Calculated properties

## 3C-SiC in F-43m, Re substituting for Si, 1 in 27
DFT-HSE06 results
remark: doubtful: the moment doesn't fit the electron count, so bands are partly filled on this k-mesh
calculated max. energy gap near EF: 0.947 eV
calculated gap between the highest occupied and lowest unoccupied levels: 0.000 eV
total spin moment per cell: 1.75 μ_B
largest atomic spin magnetic moment: 0.952 μ_B
observed: undoped SiC (cubic 3C zincblende, F-43m): band gap = 2.4 eV

## MgScGa in P31m, Cd-on-Ga substitution (Cd_Ga) (next to 6 Mg and 3 Sc), 1-in-9 replacement
MACE-MPA-0 (machine-learned potential) results
ΔE_sub: 0.7 eV

## Tl2ZrF6 in P-3m1, (10-10) facet, d_slab = 5.3 Å
DFT-r2SCAN results
ionization potential (IP): 7.6 eV

## SrRhNiSb2 in P4/nmm, (100) facet, d_slab = 8.9 Å
HLE17 results
electron work function: 4.4 eV

## Co3Ni5 in Pmm2, neutral Co-on-Ni antisite defect (Co_Ni) (site 5 of 5), 32-site supercell
DFT (LDA) results
DOS near EF (about ±0.4 eV): 1.263 states/eV per atom
electron spin polarization in an energy window around EF: -60.28 %
total spin moment per cell: 32.88 μ_B
largest atomic spin magnetic moment: 1.628 μ_B

## HfAuN in R-3m, (10-11) facet, d_slab = 12.1 Å
vdW-DF-C09 results
remark: doubtful: it includes the strain energy of another functional's geometry
surface energy σ: 1.7 J m-2

## Au3Ag2In in P-6m2, neutral In-site vacancy (V_In), 24-site supercell
r²SCAN+SOC results
remark: doubtful
DOS near EF (about ±0.4 eV): 0.329 states/eV per atom

## CdSnSCl2 in Cmcm, Se substituting for Cl, 1 in 12
r²SCAN+rVV10 results
a-axis length: 3.975 angstrom
b-axis length: 12.91 angstrom
c lattice constant: 9.537 angstrom
⟨d⟩ from the doped site to its 3 NNs: 2.763 angstrom
per-atom volume change ΔV/V0: -0.833 %

## CaTl2Br4 in C2/m
DFT-r2SCAN results
calculated minimum direct energy gap: 3.938 eV

## Ti3Se in I-4
r²SCAN+SOC results
calculated bandgap: 0.0 eV

## Sn2Se3Te in Pmn21
DFT (LDA) results
remark: doubtful: it includes the strain energy of another functional's geometry
formation energy: -0.2 eV per atom

## Hf2Ir5Pt in Pbam, neutral interstitial H (H_i), 32-site supercell
vdW-DF-C09 results
DOS near EF (about ±0.4 eV): 0.543 states/eV per atom

## Ba2WO5 in Pnma, Pt-on-W substitution (Pt_W), 1-in-4 replacement
DFT-r2SCAN results
a-axis length: 7.408 angstrom
b-axis length: 5.735 angstrom
c lattice constant: 11.54 angstrom
⟨d⟩ from the doped site to its 6 NNs: 1.962 angstrom
per-atom volume change ΔV/V0: -0.187 %

## La3IrO7 in Cmcm
SevenNet-0 (machine-learned potential) results
formation energy: -2.7 eV per atom

## Ni3In4 in C2/m, (001) facet, d_slab = 4.9 Å
DFT-HSE06 results
calculated bandgap: 0.0 eV

## Sr3Al2P4 in C2/c, Ti-on-Al substitution (Ti_Al), 25% Ti doping
PBEsol+DMFT results
maximum long-time d-shell magnetic moment in the paramagnetic phase: 0.654 μ_B
max. d-shell μ_inst: 1.607 μ_B

## Ga6AlN7 in I-4m2, C-on-N substitution (C_N) (site 2 of 4), 14.3% C doping
HSEsol results
remark: doubtful: the run may have ended in a false, metastable or unconverged electronic or spin state
calculated max. energy gap near EF: 1.668 eV
total spin moment per cell: 0.000 μ_B
largest atomic spin magnetic moment: 0.000 μ_B

## CaLaPdAu in F-43m, (110) facet, d_slab = 12.7 Å
DFT-PBEsol results
surface energy σ: 0.8 J m-2

## CsUAuTe3 in Cmcm, (110) facet, d_slab = 12.5 Å
DFT (LDA) results
electron work function: 4.2 eV

## Ag2SiTe3 in Imm2
PBEsol+D3(BJ) results
remark: doubtful: it includes the strain energy of another functional's geometry
formation energy: 0.1 eV per atom

## MgNiO3 in R-3
TM results
remark: doubtful
hole effective mass mh* harmonically averaged over directions: 6.242 m_0

## La2Ag3CuAl4 in P-4m2, Ga substituting for Al (site 2 of 3), 12.5% Ga
DFT-r2SCAN results
a-axis length: 4.439 angstrom
c lattice constant: 10.53 angstrom
⟨d⟩ from the doped site to its 4 NNs: 2.640 angstrom
per-atom volume change ΔV/V0: -0.164 %

## AgCu9 in P4/mmm, (110) surface, 3.7 Å film
DFT-PBEsol results
calculated bandgap: 0.0 eV

## CuCdAlS3 in Cm, (010) facet, d_slab = 3.8 Å
DFT-r2SCAN results
surface energy σ: 0.4 J m-2

## WGe2 (tungsten digermanide) in I4/mmm, Pb-on-W substitution (Pb_W), 20% Pb doping
DFT-r2SCAN results
a-axis length: 3.463 angstrom
c lattice constant: 8.346 angstrom
⟨d⟩ from the doped site to its 10 NNs: 2.978 angstrom
per-atom volume change ΔV/V0: 10.77 %

## Pt7Ag5 in P2/m, Pd-on-Ag substitution (Pd_Ag) (next to 5 Ag and 7 Pt), 1-in-10 replacement
DFT-HSE06 results
ΔE_sub: -0.2 eV

## skutterudite EuFe4Sb12, neutral Fe-on-Sb antisite defect (Fe_Sb), 34-site supercell
DFT-r2SCAN results
remark: not the ground state; doubtful
DOS near EF (about ±0.4 eV): 0.654 states/eV per atom
electron spin polarization in an energy window around EF: 6.50 %
total spin moment per cell: 22.96 μ_B
largest atomic spin magnetic moment: 6.887 μ_B

## Mo3S2Se4 in Cm, two-dimensional (2D) nanosheet, 2-layer stack
HISS results
conduction-band effective mass: 0.41 m_0

## Mo6C5 in C2/m
DFT-HSE06 results
calculated bandgap: 0.0 eV

## Ca2ScPt7P3 in I-4m2
rev-vdW-DF2 results
DOS near EF (about ±0.4 eV): 0.318 states/eV per atom

## Ti3Ta2Al2C3 in R3m, neutral C-site vacancy (V_C) (site 3 of 3), 40-site supercell
DFT-HSE06 results
DOS near EF (about ±0.4 eV): 0.324 states/eV per atom

## FeCo2Ga4 in I4/mmm, neutral Co-site vacancy (V_Co), 28-site supercell
PBEsol+DMFT results
maximum long-time d-shell magnetic moment in the paramagnetic phase: 0.390 μ_B
max. d-shell μ_inst: 1.794 μ_B